{"formula": "wurtzite magnesium telluride", "sg": "P63mc, #186", "case": "+3% (10-10) biaxial strain", "xc": "DFT-PBE", "average volume per atom [Å³ per atom]": 36, "measured": "unstrained MgTe (P63mc): volume = 32.42 Å³/atom (diffraction)"}
{"formula": "Bi4Se3Te3", "sg": "Pm, #6", "xc": "PET-OMAD-S (machine-learned potential)", "E_f [eV per atom]": -0.3}
{"formula": "KSrZrNbO6", "sg": "P4/nmm, #129", "case": "+0.75% (001) biaxial strain", "xc": "DFT (r2SCAN)", "E(ε) − E(0) [meV/atom]": 1.729, "mean biaxial stress (tension positive) [GPa]": 2.990}
{"formula": "KLaCrO4", "sg": "I4mm, #107", "xc": "MACE-MPA-0 (machine-learned potential)", "remark": "without LO-TO splitting", "highest-frequency Γ mode without LO–TO splitting [cm⁻¹]": 520}
{"formula": "YSc2In2N5", "sg": "Imm2, #44", "case": "+1% (001) biaxial strain", "xc": "DFT-PBEsol", "remark": "doubtful", "orientationally averaged effective hole mass (harmonic average) [m0]": 0.387}
{"formula": "TiNbMoSi6", "sg": "P2, #3", "xc": "MACE-MPA-0 (machine-learned potential)", "bulk modulus B [GPa]": 218}
{"formula": "Ba3ZrTi2O9", "sg": "P4mm, #99", "xc": "LAK", "calculated bandgap [eV]": 2.3}
{"formula": "InScO3", "sg": "R32", "xc": "DFT-PBE", "single-crystal elastic constant C33 [GPa]": 225.2, "single-crystal elastic constant C44 [GPa]": 66.27, "νH": 0.319, "polycrystalline longitudinal sound velocity [km/s]": 6.807, "vt (polycrystal) [km/s]": 3.507, "θD^el [K]": 501.8}